Q: What does r2SCAN+SOC give for Ca2Pt2In in C2/c (+1.5% biaxial strain in the (100) plane)?
A: The theoretical VBM–CBM gap is 0.00 eV.

Task: estimate the HSE06+D3 result for C4H10F4SiS2 in #14.
Answer: theoretical smallest direct gap 6.703 eV

Q: What does WC give for Al3Au2Pt in #123?
A: The DOS near EF (about ±0.2 eV) is 0.276 states/eV per atom.

Task: estimate the DFT (r2SCAN) result for Cd2Hg4S3Se3 in Cm (-0.8% biaxial strain in the (100) plane).
Answer: maximum distance from Cd to its first-shell neighbors 2.650 Å and strain perpendicular to the (100) plane 1.218 %

Task: estimate the DFT (PBEsol) result for Ba2CuO6Os in #87 (-4.5% (001) biaxial strain).
Answer: strain perpendicular to the (001) plane 8.389 %

Task: estimate the DFT (LDA) result for ordered Mo0.5W0.5 in #129.
Answer: DOS near EF (about ±0.2 eV) 0.551 states/eV per atom and average band velocity magnitude at EF 4.972 10⁵ m/s

Q: What does DFT (r2SCAN) give for ilmenite-type CuO3V in #148 (+4.5% uniaxial strain parallel to [0001]) (remark: doubtful)?
A: The E(ε) − E(0) is 9.410 meV atom⁻¹.

Q: What does DFT (r2SCAN) give for MnTe4TiV in #8 (remark: not the ground state; doubtful: it includes the strain energy of another functional's geometry)?
A: The E_form is -0.55 eV/atom.

Q: What does rVV10 give for CF3GeI3 in #12?
A: The mean radius of the first coordination shell around the germanium site is 2.066 Å.

Q: What does DFT (LDA) give for SrS3 in Aea2 (-2.4% biaxial strain in the (001) plane)?
A: The theoretical VBM–CBM gap is 1.00 eV.

Task: estimate the r2SCAN+D3(BJ) result for ordered W0.75Mo0.25S2 in #44 (-1% (010) biaxial strain) (remark: doubtful).
Answer: me* 0.56 mₑ

Task: estimate the hybrid DFT (HSE06) result for AgMgPd2 in #123.
Answer: B0 114 GPa

Q: What does MACE-MPA-0 (machine-learned potential) give for Co3Cu3Sn2 in Pmmm (+1% uniaxial strain along [010])?
A: The E(ε) − E(0) is 0.304 meV atom⁻¹ and the longitudinal stress in uniaxial tension (+) or compression (−) is 0.719 GPa.

Q: What does hybrid DFT (HSE06) give for C4Cr2MoTa in #25 (+1.5% uniaxial strain parallel to [010])?
A: The DOS near EF (about ±0.2 eV) is 0.288 states/eV per atom.

Task: estimate the DFT (r2SCAN) result for AlCu3Pt4 in #139 (+2% (001) biaxial strain).
Answer: strain perpendicular to the (001) plane -3.479 %

Q: What does DFT (PBEsol) give for SiSn in I-4 (-0.8% biaxial strain in the (001) plane)?
A: The atomic volume is 26.3 Å³/atom.

Q: What does AK13 give for ordered MgSnP0.5As1.5 in #9?
A: The me* is 0.14 mₑ.

Q: What does PET-OMAD-S (machine-learned potential) give for ordered In0.3Ga0.1Al0.6As0.6Sb0.4 in #5 (+2% uniaxial strain parallel to [100])?
A: The E(ε) − E(0) is 1.805 meV atom⁻¹ and the longitudinal stress in uniaxial tension (+) or compression (−) is 1.081 GPa.

Q: What does r2SCAN+D3(BJ) give for C4H5IN2O in #2 (-1.5% (010) biaxial strain)?
A: The theoretical VBM–CBM gap is 3.66 eV.

Task: estimate the r2SCAN+D3(BJ) result for C7H7NO3S in #2 (pressurized to 6 GPa).
Answer: lattice constant a 5.735 Å, cell parameter along the b axis 7.049 Å, c lattice constant 7.532 Å, density ρ 2.045 g/cm³, mean distance to the closest neighbouring atom 1.177 Å and minimum first-shell coordination distance d_min of N 1.222 Å
Experiment gives C7H7NO3S (P-1) a = 6.152, b = 7.855, c = 7.994 Å (single crystal, 120 K, single-crystal X-ray diffraction, on the paper's own axes).

Task: estimate the LDA (VWN) result for ordered Hf0.5Ti1.5Si0.25Ge0.75 in #5.
Answer: DOS near EF (about ±0.4 eV) 0.655 states/eV per atom

Q: What does rVV10 give for C10H6N2O4 in #2 (remark: without LO-TO splitting)?
A: The highest optical phonon frequency at Γ is 3184 cm^-1.

Task: estimate the vdW-DF2 result for MoS4V in #12 (remark: doubtful: it includes the strain energy of another functional's geometry).
Answer: E_form -0.91 eV/atom

Q: What does DFT (PBEsol) give for Hg2InY2 in #127 (-1.5% (100) biaxial strain)?
A: The theoretical VBM–CBM gap is 0.00 eV.